First-principles data

Formula; Symmetry; System; Theory; Remark; Result; measured
rhombohedral Co2CuAl2; R-3m, No. 166; -; PET-OMat-S (machine-learned potential); -; lowest Γ-point phonon frequency excluding acoustic modes (imaginary reported as negative) 94.07 1/cm; -
orthorhombic Ru3Ir5; Amm2, No. 38; ε_biax = +1.2% in the (001) plane; LAK; doubtful: the k-mesh, or the interpolation on it, may be too coarse; density of states within about 0.2 eV of the Fermi energy 0.966 states/eV per atom; -
GeSi2C2Sn; Imm2; +0.5% uniaxial strain along [010]; PBEsol; -; "lattice parameter a 3.107 Å; unit cell dimension b 11.46 Å; lattice constant c 4.975 Å; calculated density 5.090 g/cc; nearest-neighbor distance averaged over all atoms 2.045 Å; shortest Ge nearest-neighbour distance 2.461 Å"; -
MgSb2TiS6; R3; -; PBEsol; -; volume per atom 21.5 A^3/atom; -
rhombohedral Sr2Cl2BrI; R3m, No. 160; ε_biax = +1.2% in the (0001) plane; PBE; -; "harmonic mean of the directional hole effective masses 1.624 m0; total energy per atom referenced to zero strain 0.619 meV atom⁻¹; avg. in-plane stress (+ = tension) 0.251 GPa"; -
GaP; -; ultrathin sheet; PBE; -; calculated Eg 0.00 eV; -
orthorhombic ZnSnN2; Pna2_1, No. 33; -; SCAN; -; harmonic mean of the directional hole effective masses 0.152 m0; -
monoclinic PtNi3Ge4; P2_1/m, No. 11; -; WC; -; density of states within about 0.4 eV of the Fermi energy 0.342 states/eV per atom; -
monoclinic Pb5CdTe6; C2/m, No. 12; -; PBEsol; doubtful: the gap is so narrow that the bands may be inverted; harmonic mean of the directional hole effective masses 0.194 m0; -
cotunnite-type SrH2; -; -; PBE0@PBE; -; calculated Eg 4.81 eV; -
orthorhombic KScSn2O6; Amm2, No. 38; -; PW91; doubtful: it includes the strain energy of another functional's geometry; formation enthalpy -1.87 eV per atom; -
tetragonal GaAl2Sb3; I-4m2, No. 119; -; PBE; -; bulk modulus K 47 GPa; -
L12-ordered NiPd3; -; -; PBE; without LO-TO splitting; highest phonon wavenumber at q = 0 (without LO–TO splitting) 222 1/cm; -
orthorhombic Na3AgS2; Ibam, No. 72; ε_biax = +1% in the (001) plane; PBEsol; -; volume per atom 23.0 A^3/atom; unstrained Na3AgS2 (Ibam): volume 23.06 Å³/atom (diffraction)
hexagonal In2SeS; P-6m2, No. 187; -; r2SCAN+rVV10; -; calculated lowest direct band-gap energy E_dir 0.928 eV; -
cubic Ba2BiTaO6; Fm-3m; -; LDA; doubtful: it includes the strain energy of another functional's geometry; formation enthalpy -2.93 eV per atom; -
Al2SbAs; P-4m2; at 4 GPa; HSE06; -; calculated lowest direct band-gap energy E_dir 1.309 eV; -
orthorhombic Al4PAs3; Pmm2, No. 25; -; LAK; -; lowest Γ-point phonon frequency excluding acoustic modes (imaginary reported as negative) 100.9 1/cm; -
cubic LiRhIn2; Fm-3m, No. 225; -; MS2; -; "density of states within about 0.2 eV of the Fermi energy 0.378 states/eV per atom; mean magnitude of the group velocity on the Fermi surface 8.946 10⁵ m/s"; -
rhombohedral AgBiS2; R-3m, No. 166; -; revPBE+D3; -; volume per atom 22.3 A^3/atom; AgBiS2 (P-3m1): volume 22.79 Å³/atom (diffraction)
LiBeAs; P4/nmm; +2% uniaxial strain along [100]; LDA; -; CBM effective mass 0.32 m0; -
C14 ScFe2; P63/mmc; no spin; r2SCAN; -; density of states within about 0.4 eV of the Fermi energy 1.422 states/eV per atom; -
monoclinic Hf4AuCu; C2/m, No. 12; -3% biaxial strain in (001), no Poisson relaxation; MACE-MPA-0 (machine-learned potential); -; "total energy per atom referenced to zero strain 36.10 meV atom⁻¹; avg. in-plane stress (+ = tension) -10.54 GPa"; -
fcc Ti; -; -; r2SCAN; -; "density of states within about 0.2 eV of the Fermi energy 1.572 states/eV per atom; mean magnitude of the group velocity on the Fermi surface 3.453 10⁵ m/s; G_Hill 39.80 GPa; E_VRH 106.8 GPa; elastic stiffness constant C11 136.0 GPa; elastic stiffness constant C12 99.92 GPa"; "Ti (phase not stated): shear modulus 44 GPa (298 K, from measured Young's modulus and Poisson's ratio, impulse excitation); Ti (α, hcp, P63/mmc): Young's modulus 116 GPa (annealed)"
trigonal MgZn3O4; P3m1, No. 156; ε_biax = +2.4% in the (0001) plane; PBE; doubtful; "average high-frequency dielectric constant 4.461; long-wavelength refractive index n∞ averaged over polarisation directions 2.112"; -
hexagonal HfN; P6_3/mmc, No. 194; -; PBE; -; "density of states within about 0.2 eV of the Fermi energy 0.388 states/eV per atom; mean magnitude of the group velocity on the Fermi surface 4.902 10⁵ m/s"; -
trigonal NbWSSe3; P3m1, No. 156; +1% biaxial strain in (0001), no Poisson relaxation; PBE+D3(BJ); -; "nearest-neighbor distance averaged over all atoms 2.529 Å; shortest Se nearest-neighbour distance 2.558 Å; maximum first-shell bond length around selenium 2.581 Å"; -
CaCr2SiO6; C2; -; PBE+U; -; formation enthalpy -2.76 eV per atom; -
monoclinic Cd2SSe; Cm, No. 8; ε_biax = -0.5% in the (100) plane; PBE0; -; calculated lowest direct band-gap energy E_dir 2.368 eV; -
tetragonal PbSrTa2O6; P4/mmm, No. 123; -; MACE-MPA-0 (machine-learned potential); -; volume per atom 13.5 A^3/atom; -
trigonal PtBi2; P31m, No. 157; ε_biax = -1.5% in the (0001) plane; PET-OMat-S (machine-learned potential); -; "total energy per atom referenced to zero strain 3.264 meV atom⁻¹; avg. in-plane stress (+ = tension) -1.288 GPa"; -
fcc Al; -; -; r2SCAN; doubtful; mean magnitude of the group velocity on the Fermi surface 14.87 10⁵ m/s; -